Calculated properties

Compound	Symmetry	System	Method	Remark	Result	observed
YZr$_2$Co$_2$	I4/mmm, no. 139	-	MACE-MPA-0 (machine-learned potential)	-	mean atomic volume 20 Å3/atom	-
Nb4TiC5	R-3m	-	PET-OMat-S (machine-learned potential)	-	lowest Γ-point phonon frequency excluding acoustic modes (imaginary reported as negative) 99.32 cm⁻¹	-
V$_2$Se$_3$	C2/m, no. 12	uniaxial [010] strain of +0.8%	r2SCAN+D3(BJ)	-	strain energy E$_s$ 0.664 meV atom⁻¹; applied uniaxial stress (σ > 0 for tension) 1.391 GPa	-
MgLa$_3$O	Pm$\bar{3}$m, no. 221	[001] axis strained by +2%, remaining dimensions unchanged	DFT-r2SCAN	-	density of states N(E) averaged over approximately E$_F$ ± 0.2 eV 0.736 states/eV per atom; strain energy E$_s$ 3.079 meV atom⁻¹; applied uniaxial stress (σ > 0 for tension) 1.886 GPa	-
AlGeS$_3$	P$\bar{3}$1m, no. 162	cell parameters taken from InGeS$_3$	rev-vdW-DF2	doubtful: a control may not isolate what it is meant to, or may not be quite as described	Hill-averaged shear modulus G$_H$ 14.78 GPa; Hill-averaged Young's modulus 35.33 GPa; single-crystal elastic constant C11 100.4 GPa; single-crystal elastic constant C12 24.61 GPa; single-crystal elastic constant C13 -0.49 GPa; single-crystal elastic constant C33 11.72 GPa	-
HfZr$_2$Cu	P4/mmm, no. 123	-	DFT-PBEsol	-	mean atomic volume 19 Å3/atom	-
Ti$_2$Ni$_4$CdGa	P4/mmm, no. 123	-	MS1	-	density of states N(E) averaged over approximately E$_F$ ± 0.2 eV 0.929 states/eV per atom	-
CuBr$_2$	C2/m, no. 12	-	DFT (LDA)	-	mean atomic volume 23 Å3/atom	volume = 25.58 Å³/atom (293 K, diffraction)
CoFe$_2$Se$_4$	C2/m, no. 12	-	vdW-DF2	-	magnetization M 0.5 μB/atom	-
1T-TaTe2	P-3m1	-	PET-MAD-S 1.6 (machine-learned potential)	doubtful: it includes the strain energy of another functional's geometry	ΔH$_f$ -0.4 eV per atom	-
La$_2$Ni$_4$P$_3$	I$\bar{4}$m2, no. 119	-	DFT-PBEsol	-	ΔH$_f$ -1.0 eV per atom	-
Li$_2$HAsS$_4$	P1, no. 1	cell parameters taken from Li$_2$HPS$_4$	DFT-HSE06	-	avg. NN distance r$_{NN}$ 2.003 angstrom; mean As-site bond distance (CN = 4) 2.170 angstrom	-
ZrMoSi4C6	Pmm2	-	DFT-HSE06	-	calculated band-gap energy 0.0 eV	-
MgZrO$_3$	R$\bar{3}$c, no. 167	-	v2-sregTM	-	calculated band-gap energy 4.3 eV	-
La$_2$AsBi	P4/mmm, no. 123	-	BLYP	without LO-TO splitting	highest-frequency Γ mode without LO–TO splitting 128 cm⁻¹	-
MgAu$_2$SiS$_4$	I$\bar{4}$2m, no. 121	-	DFT-r2SCAN	-	directional harmonic mean hole mass ⟨1/m$_h$*⟩⁻¹ 0.445 m₀	-
CaC$_2$	I4/mmm, no. 139	-2.4% equibiaxial strain in (110)	DFT-PBEsol	doubtful	effective mass of electrons 0.40 m₀	-
B8 AlP	-	-1.5% equibiaxial strain in (11$\bar{2}$0)	DFT-HSE06	-	mean atomic volume 16 Å3/atom	-
CdAlAsTe	R3m, no. 160	-	SevenNet-l3i5 (machine-learned potential)	without LO-TO splitting	highest-frequency Γ mode without LO–TO splitting 281 cm⁻¹	-
Fe$_2$InO	I4$_1$/amd, no. 141	-	DFT-r2SCAN	not the ground state	mean atomic volume 17 Å3/atom	-
CaZnCdWO$_6$	R3, no. 146	-	DFT-HSE06	-	mean atomic volume 13 Å3/atom	-
hexagonal La$_2$O$_2$S	-	+3% equibiaxial strain in (0001)	MACE-MPA-0 (machine-learned potential)	-	strain energy E$_s$ 15.91 meV atom⁻¹; average in-plane normal stress (+ tensile, − compressive) 4.020 GPa	-
α-Zn$_3$P$_2$	P4$_2$/nmc, no. 137	uniaxial [001] strain of +1.2%	DFT-r2SCAN	-	effective mass of electrons 0.20 m₀	-
Pb2Cd3SnS6	P3m1	-	MS-PBEl	-	onset energy of strong light absorption (abs. coeff. 10/μm) 1.546 eV; R at 589 nm 41.73 %; RI at 589 nm 4.339; extinction coefficient k at 589 nm 1.131; RI at 193 nm 1.124; extinction coefficient k at 193 nm 1.671	-